formula	symmetry	system	theory	remark	volume [Å³ per atom]	expt.
PbRuNbLi	No. 216	-	HSE	-	16.0	-
Co2YGe	No. 63	-	r²SCAN	doubtful	16.1	-
tetragonal InAgS2	-	-	GGA-PBEsol	-	23.8	volume = 24.16 Å³/atom (diffraction)
Pd2V5Nb5	No. 47	1 + 1 superlattice	PET-OMAD-S (machine-learned potential)	-	15.3	-
CuPtBa2	No. 160	-	r²SCAN	-	37.0	-
Al5Mo	No. 182	-	GGA-PBEsol	-	15.1	volume = 15.43 Å³/atom (diffraction)
Zr4RuRh3	Amm2	-	r2SCAN+D3(BJ)	-	17.6	-
In	R-3m	-	PET-OMat-S (machine-learned potential)	-	28.1	In (I4/mmm): volume = 26.14 Å³/atom (diffraction)
KScO2	P63/mmc	-	GGA-PBEsol	-	13.5	-
SrSe2Te	No. 113	-	GGA-PBEsol	-	26.2	-
Ca6SiGeO2	No. 123	2 + 2 superlattice	HSE03	-	21.0	-
Y2SrH8	No. 123	-	PET-OMAD-S (machine-learned potential)	-	14.4	-
BaTaO3	Pm-3m	-	MACE-MPA-0 (machine-learned potential)	-	14.1	-
Ga3RhCoMg2	No. 10	2 + 2 superlattice	GGA-PBEsol	-	15.8	-
InCu3	No. 194	-	r²SCAN	-	13.9	-
AlNiCoTa	No. 216	1 + 1 superlattice	r²SCAN	-	12.9	-
Zr4SeS	No. 12	-	GGA-PBEsol	-	20.5	-
PtPdYb2Sb2	No. 115	1 + 1 superlattice	GGA-PBEsol	-	23.1	-
ZnMgC2N4	No. 166	2 + 2 superlattice	r²SCAN	-	10.7	-
LiCu3	I4/mmm	-	MACE-MPA-0 (machine-learned potential)	-	12.2	-
Ti2CdC	No. 166	-	r2SCAN-L	-	15.0	-
CuNiSrSi	No. 186	-	PET-OMat-S (machine-learned potential)	-	19.2	-
Cu3Ni4Mn	No. 123	-	PET-OMat-S (machine-learned potential)	-	11.3	-
SrAt2	P-3m1	-	HSE06+D3	-	50.0	-